DFT results

r2SCAN run on Ca-La compound Ca4La [R-3m, No. 166] finished: cell volume per atom = 42.2 Å³/atom
r2SCAN run on Pd-Au compound Pd3Au7 [C2/m, No. 12] finished: cell volume per atom = 16.7 Å³/atom
r2SCAN run on CrMn3Pd12 [P4/mmm] finished: cell volume per atom = 14.8 Å³/atom
r2SCAN run on calcium palladium telluride Ca2Pd6Te [C2/m, No. 12] finished: cell volume per atom = 19.2 Å³/atom
r²SCAN+rVV10 run on C10H19Cl2N5O2 [P21, No. 4] finished: cell volume per atom = 9.5 Å³/atom
r²SCAN+rVV10 run on Eu-Bi compound EuBi2 [I41/amd, No. 141] finished: cell volume per atom = 31.2 Å³/atom
r2SCAN run on cesium silver titanium fluoride CsAgTiF6 [P312, No. 149] finished: cell volume per atom = 20.6 Å³/atom
r²SCAN+rVV10 run on C6H15BrN3NaO3 [P31c, No. 159] finished: cell volume per atom = 8.3 Å³/atom; vs experiment: volume = 8.61 Å³/atom (153 K, diffraction)
r²SCAN+rVV10 run on Rb3Ge2Cl7 [I4/mmm] finished: cell volume per atom = 29.6 Å³/atom
r²SCAN+rVV10 run on strontium tin selenide SrSn2Se4 [I222, No. 23] finished: cell volume per atom = 29.4 Å³/atom; vs experiment: SrSn2Se4 (Fdd2): volume = 28.99 Å³/atom (293 K, diffraction)
r2SCAN run on hafnium copper carbide Hf4CuC2 [Cmcm, No. 63] finished: cell volume per atom = 15.3 Å³/atom
r²SCAN+rVV10 run on C10H16N2O8 [P-1, No. 2] finished: cell volume per atom = 8.3 Å³/atom; vs experiment: volume = 8.77 Å³/atom (293 K, diffraction)
r2SCAN run on tantalum carbide Ta3C2 [R-3c, No. 167] finished: cell volume per atom = 12.8 Å³/atom
r2SCAN run on sodium bismuth scandium oxide Na3Bi2ScO6 [C2/m, No. 12] finished: cell volume per atom = 13.9 Å³/atom
r2SCAN run on DyCu4Au [F-43m] finished: cell volume per atom = 14.6 Å³/atom
r2SCAN run on Ta-Nb-Rh compound Ta4Nb4Rh [I4/mmm, No. 139] finished: cell volume per atom = 17.4 Å³/atom